Computed values

formula, symmetry, case, theory, remark, result, measured
NiFe, No. 187, +4.5% [1-100]/[0001] shear strain, PBE, -, density of states N(E) averaged over approximately EF ± 0.2 eV 0.896 states/eV per atom; Fermi-surface average of vF 3.235 10⁵ m/s; spin polarization ratio near the Fermi energy -46.19 %; largest local spin magnetic moment μ_spin 2.441 Bohr magnetons, "unstrained NiFe (alloy, Fm-3m): ordered moment 2.6 μB (for Fe, neutron diffuse scattering)"
GeSi7, Cm, at 2 GPa, GFN1-xTB (tight binding), without LO-TO splitting, highest phonon wavenumber at q = 0 (without LO–TO splitting) 461 cm^-1, -